ordered WS₁.₂₅Se₀.₇₅ in Pm, biaxial ε_∥ = +1%, (001) plane; PET-OMAD-S+D3(BJ) (machine-learned potential); V/N 18 Å3/atom
ordered Zr₀.₅Ti₀.₅N in P6̄m2, biaxial ε_∥ = +0.75%, (0001) plane; PET-OMAD-S (machine-learned potential); V/N 11 Å3/atom
ordered Sc₀.₂₅Ga₀.₂₅Al₀.₅N in P4̄2m; PET-MAD-S 1.6 (machine-learned potential); V/N 12 Å3/atom
rock-salt zirconium carbide in Fm3̄m, ε_[001] = +4.5%, uniaxial; RPBE; V/N 14 Å3/atom; vs expt.: unstrained ZrC (Fm-3m): volume 12.98 Å³/atom (298 K, diffraction)
niobium pentoxide (Nb₂O₅) in Pmmn; r2SCAN+rVV10; V/N 14 Å3/atom; vs expt.: Nb2O5 (C2/c): volume 11.91 Å³/atom (diffraction)
zirconium(IV) nitride (Zr₃N₄) in I4̄3d; PET-MAD-S 1.6 (machine-learned potential); V/N 16 Å3/atom
CPb₃ in P4̄m2, biaxial ε_∥ = +2%, (001) plane; PBEsol; V/N 28 Å3/atom
wurtzite zinc oxide in P6₃mc; BLYP; V/N 13 Å3/atom; vs expt.: volume 11.80 Å³/atom (diffraction)
Li₄CaN₂ in I4₁/amd, biaxial ε_∥ = +1.2%, (001) plane; PBEsol; V/N 13 Å3/atom
TaNbN in Cm, -1.6% biaxial strain in the (001) plane; MACE-MPA-0 (machine-learned potential); V/N 14 Å3/atom
Pb₂MgS₂Se in P3̄m1, biaxial ε_∥ = +3%, (0001) plane; PBEsol; V/N 24 Å3/atom
rock-salt RbBr in Fm-3m; PBEsol; V/N 40 Å3/atom; vs expt.: volume 40.65 Å³/atom (diffraction)
thortveitite (scandium disilicate), biaxial ε_∥ = -3%, (001) plane; SevenNet-l3i5 (machine-learned potential); V/N 11 Å3/atom; vs expt.: unstrained Sc2Si2O7 (C2/m): volume 11.47 Å³/atom (diffraction)
InCo₃BiS₂ in R3̄m, biaxial ε_∥ = -1.5%, (0001) plane; MACE-MPA-0 (machine-learned potential); V/N 16 Å3/atom
TlNaCl₂ in R3̄m; PBE; V/N 29 Å3/atom
NiGe in P6/mmm; optB88-vdW; V/N 15 Å3/atom; vs expt.: NiGe (Pnma): volume 13.40 Å³/atom (diffraction)
InAl₂As₃ in P3m1; optB88-vdW; V/N 26 Å3/atom
rock-salt titanium carbide in Fm3̄m, ε_[001] = +2%, uniaxial; PBEsol; V/N 10 Å3/atom; vs expt.: unstrained TiC (Fm-3m): volume 10.13 Å³/atom (diffraction)
tetragonal BaFe2As2 in I4/mmm; PBE; V/N 20 Å3/atom; vs expt.: volume 20.43 Å³/atom (293 K, diffraction)
TaW₂MoP₄ in Cm, biaxial ε_∥ = +0.8%, (001) plane; PBEsol; V/N 15 Å3/atom
WC-type niobium nitride in P6̄m2; CHGNet 0.3.0 (machine-learned potential); V/N 11 Å3/atom; vs expt.: volume 10.44 Å³/atom (diffraction)
tungsten mononitride (WN) in Fm3̄m; MACE-MPA-0 (machine-learned potential); V/N 11 Å3/atom; vs expt.: WN (P-6m2): volume 10.23 Å³/atom (diffraction)
bismuth vanadate (BiVO₄) in P4/nbm, ε_[100] = +1.6%, uniaxial; PBEsol; V/N 13 Å3/atom; vs expt.: unstrained BiVO4 (Pbcn): volume 13.44 Å³/atom (diffraction)
AlTaO4 in C2/m, +3% uniaxial strain along [010]; PBE; V/N 12 Å3/atom; vs expt.: unstrained AlTaO4 (C2/m): volume 11.73 Å³/atom (diffraction)